Calculated properties

Task: estimate the DFT-PBE result for PbSi (Pm-3m, no. 221).
Answer: electronic density of states near the Fermi level (within about 0.2 eV) 0.613 states/eV per atom and average electron speed at the Fermi level 11.94 10⁵ m/s

Q: What does DFT-PBE give for Mn2SSe (C222, no. 21)?
A: The total magnetic moment per atom is 0.00 μB/atom.

Task: estimate the DFT-PBEsol result for Na2CaOF2 (P4/mmm) (+0.5% biaxial strain in the (001) plane) (remark: without LO-TO splitting).
Answer: top zone-centre optical mode 402 1/cm

Q: What does PBE+U give for tetragonal TiPbO3 (+1.6% biaxial strain parallel to (110))?
A: The average volume per atom is 14.2 Å³/atom.
In the lab, unstrained TiPbO3 (P4mm) shows a volume of 12.67 Å³/atom (158 K, diffraction).

Task: estimate the PBE+D3(BJ) result for Mo2S2SeTe (P3m1, no. 156).
Answer: average volume per atom 19.4 Å³/atom

Q: What does SCAN give for TiAl2PbO6 (P4/mmm, no. 123) (remark: doubtful)?
A: The mh* (harmonic average over directions) is 0.405 mₑ.

Q: What does DFT-PBE give for a freestanding sheet of GeSb2SeTe3 (uniaxial Δa/a0 = -1%, with a the shortest lattice vector)?
A: The E_strain is 0.565 meV/atom and the uniaxial stress (tension positive) is -0.799 N/m.

Task: estimate the PET-MAD-S 1.6 (machine-learned potential) result for A15 IrNb3.
Answer: average volume per atom 17.1 Å³/atom
Experimentally, it has a volume of 16.89 Å³/atom (diffraction).